tritin tetraoxide (space group P2<sub>1</sub>/c, no. 14) (+1.5% strain along [001], no Poisson relaxation) was studied in DFT-HSE06, where its calculated VBM–CBM gap equals 2.49 eV. As measured, Sn3O4 (P21/c) has a band gap of 2.61 eV (nanostructure, diffuse reflectance).
Within mBEEF, Hf<sub>4</sub>Mo (space group C2/m, no. 12) is found to have a calculated VBM–CBM gap of 0.00 eV.
Within HSEsol, ThSi2-type barium digermanide (space group I4<sub>1</sub>/amd, no. 141) is found to have a calculated VBM–CBM gap of 0.00 eV. Experiment gives BaGe2 (orthorhombic, Pnma) a band gap of 1.0 eV.
CaLa<sub>2</sub>HfO<sub>6</sub> (space group R-3, no. 148) was studied in DD-r²SCANH, where its calculated VBM–CBM gap equals 6.94 eV.
Within SCAN0, CsClF<sub>6</sub> (space group R-3m, no. 166) is found to have a calculated VBM–CBM gap of 5.49 eV.
Within DFT-r2SCAN, Gd<sub>2</sub>Co<sub>2</sub>B<sub>3</sub>C (space group P1, no. 1) (under an applied pressure of 6 GPa) is found to have a calculated VBM–CBM gap of 0.00 eV.
Ta2PdS6 (space group C2/m) (-0.75% biaxial strain in the (001) plane) was studied in HSE06+D3(BJ) (remark: doubtful), where its calculated VBM–CBM gap equals 0.26 eV. When Ta2PdS6 (C2/m) is measured, the band gap is 0.82 eV (nanostructure, 3 layers).
Hf3Pt (space group Cmcm) (on the lattice of Hf3Co) was studied in BEEF-vdW, where its calculated VBM–CBM gap equals 0.00 eV.